Calculations on Mg2NiCu3 (R-3m, #166) with HSE06 yield a volume of 14.2 Å³ per atom.
With PET-OMat-S (machine-learned potential), we obtain for L10 CoFe a volume of 10.2 Å³ per atom. In the lab, CoFe (Pm-3m) shows a volume of 11.66 Å³/atom (diffraction).
Calculations on GaBPSb (I212121, #24) with r2SCAN+SOC yield a calculated band gap of 0.28 eV.
Calculations on Fe5Ni (P4/mmm, #123) (+3% strain applied along the [001] axis) with rev-vdW-DF2 (remark: not the ground state) yield a density of states within about 0.2 eV of the Fermi level of 0.861 states/eV per atom, a spin polarisation near the Fermi level of -24.25 % and a largest spin moment on one atom of 2.429 μB.
Calculations on Fe3Ir4Ga (P4/mmm, #123) with SevenNet-0 (machine-learned potential) (remark: doubtful: it relaxed to a cell whose proportions differ from the given one's by over 8%) yield a volume of 13.7 Å³ per atom.
With LDA, we obtain for Mg3SeTe2 (I-4m2, #119) a mean electron mass of 0.19 electron masses.
With MN12-SX, we obtain for YLi5F8 (I-4m2) (on the lattice of LaLi5F8) a calculated smallest direct gap of 9.243 eV.
With PBEsol, we obtain for Mg2LiGaS4 (I-42m, #121) (remark: without LO-TO splitting) a top optical phonon of 353 cm⁻¹.
Calculations on CuSnBiTe (R3m, #160) with PBEsol yield a lowest optical phonon at the zone centre (negative if imaginary) of 26.11 cm⁻¹.
Calculations on Zr3PtSe8 (P-3m1, #164) with HISS yield a calculated band gap of 0.76 eV.
Calculations on Cd2Zn (C2/m, #12) with r2SCAN yield a lowest optical phonon at the zone centre (negative if imaginary) of 35.49 cm⁻¹.
With PBEsol, we obtain for K2TlCl3 (Immm, #71) (+1.5% isotropic strain within the (100) plane) (remark: without LO-TO splitting) a top optical phonon of 141 cm⁻¹.
Calculations on TiTaCd2 (P4/mmm, #123) with HSE06 (remark: doubtful: the cell isn't fully relaxed) yield a net moment of 0.21 μB per atom.
With PBEsol, we obtain for NaHf2N3 (P-3m1, #164) a static permittivity of 30.9.
Calculations on Cu2PS4 (I-42m) (-1.2% biaxial strain in the (001) plane) with PBEsol (remark: without LO-TO splitting) yield a top optical phonon of 503 cm⁻¹.
With r2SCAN, we obtain for Hf2MoPd (P4/mmm, #123) a density of 12.86 g/cm³, a mean distance to the nearest neighbour of 2.847 Å, a lattice constant a of 3.326 Å, a lattice constant c of 6.530 Å and a mean distance from the Hf site to its 14 nearest neighbours of 3.053 Å.
Calculations on LuScGe2O7 (C2) with HSE06 yield a volume of 13.0 Å³ per atom.
With HSE06, we obtain for Ta3PtN (Pmmm) (on the lattice of V3PtN) a calculated band gap of 0.00 eV.
Calculations on InSbO3 (R3m, #160) (pressure: 4.5 GPa) with MS-B86bl yield a calculated smallest direct gap of 3.979 eV.
With r2SCAN, we obtain for Pt3In2Cu (P-3m1, #164) a volume of 16.8 Å³ per atom.
Calculations on wurtzite magnesium telluride (P63mc, #186) (ε = -3% along [11-20], all other strain components zero) with BLYP yield a calculated smallest direct gap of 2.319 eV. In the lab, unstrained MgTe (β, wurtzite, P63mc) shows a band gap of 3.49 eV (direct).
With r2SCAN+rVV10, we obtain for InAl2P3 (I-4m2, #119) (pressure: 8 GPa) a calculated smallest direct gap of 1.968 eV.
With PET-MAD-S 1.6 (machine-learned potential), we obtain for SrB2C2 (I4/mcm, #140) an elastic constant C44 of 49.17 GPa, a highest zone-centre vibration of the computed cell of 1302 cm⁻¹, a Poisson's ratio (Hill average) of 0.221, a longitudinal speed of sound in a polycrystal of 8.260 km/s, a transverse speed of sound in a polycrystal of 4.945 km/s and an elastic Debye temperature of 715.7 K.
Calculations on Nb5Mo3 (Pmm2, #25) with PBEsol yield a lowest optical phonon at the zone centre (negative if imaginary) of 129.0 cm⁻¹, an electron-phonon coupling constant λ of 0.369 and an electrons' mean free path at 300 K of 10.54 nm.
Calculations on ordered Si0.5Ge0.5 (I212121, #24) with PBEsol yield a transverse speed of sound in a polycrystal of 3.791 km/s and an elastic Debye temperature of 450.4 K.
With PBEsol, we obtain for CsLiZnO2 (I-4m2, #119) an elastic constant C33 of 86.10 GPa, an elastic constant C44 of 12.82 GPa, a Poisson's ratio (Hill average) of 0.285, a longitudinal speed of sound in a polycrystal of 4.198 km/s, a transverse speed of sound in a polycrystal of 2.302 km/s and an elastic Debye temperature of 311.3 K.
Calculations on CaZn3Ga (I4mm, #107) (cell parameters taken from SrZn3Ga) with WC yield a calculated band gap of 0.00 eV.
Calculations on MgPbSn4Se6 (P2/m, #10) with MACE-MPA-0 (machine-learned potential) yield a volume of 27.2 Å³ per atom.
Calculations on Pb6STe5 (P-3m1, #164) with MACE-MPA-0 (machine-learned potential) yield a volume of 34.0 Å³ per atom.
With r2SCAN, we obtain for Au5AgAl (P4/mmm) a volume of 17.9 Å³ per atom.
Calculations on MgBe2ZnS4 (P-42m, #111) with mBEEF yield a mean electron mass of 0.61 electron masses.
Calculations on HfTa3CN3 (Pm-3m) with PBEsol yield a bulk modulus of 339 GPa.